We ran DFT-r2SCAN on 4H-zinc sulfide and found that its volume is 19.6 Å³ per atom. In experiments on ZnS (P63mc), the volume is 19.81 Å³/atom (4-layer polytype, diffraction).
When YWB4 [Pbam, no. 55] is calculated with Boltzmann equation in r2SCAN, the off-diagonal share of the lattice thermal conductivity at 300 K from r2SCAN Boltzmann transport is 0.57 %, the highest-to-lowest directional ratio of lattice thermal conductivity κ_l at 300 K obtained by solving the BTE with r2SCAN force constants is 1.63, the minimum over directions of the lattice thermal conductivity κ_l at 300 K from r2SCAN Boltzmann transport is 33.20 W/m-K, the mean relative phonon linewidth at 300 K (BTE, r2SCAN) is 0.36 % and the isotropic average of the lattice thermal conductivity tensor at 300 K (Boltzmann transport, r2SCAN meta-GGA) is 41.40 W/m-K.